First-principles data

| crystal | symmetry | method | result | observed |
|---|---|---|---|---|
| C15 ZrZn₂ | - | PBE | spin moment of Zr 0.54 μB | - |
| Zr₃Al | Pm3̄m | HSEsol | spin moment of Zr 0.00 μB | - |
| ZrAu₂ | I4/mmm | PBE+D3 | spin moment of Zr 0.00 μB | - |
| AuBe5-type ZrNi₅ | - | vdW-DF3-opt2 | spin moment of Zr 0.00 μB; spin moment of Ni 0.00 μB | - |
| cubic Laves phase ZrCo₂ | - | PBE | spin moment of Zr 0.00 μB; spin moment of Co 0.00 μB | - |
| B2 zirconium cobalt | Pm3̄m | revTPSS | spin moment of Zr 0.07 μB; spin moment of Co 1.15 μB | - |
| C15 ZrFe₂ | - | r2SCAN+D4 | spin moment of Zr 0.71 μB; spin moment of Fe 2.49 μB | ordered moment = -0.32 μB (single crystal, for Zr, 4.2 K, polarized and unpolarized neutron diffraction), ordered moment = 1.56 μB (MgCu2 type, for Fe) |
| Zr2Co | I4/mcm | revPBE+D3 | spin moment of Zr 0.00 μB; spin moment of Co 0.00 μB | - |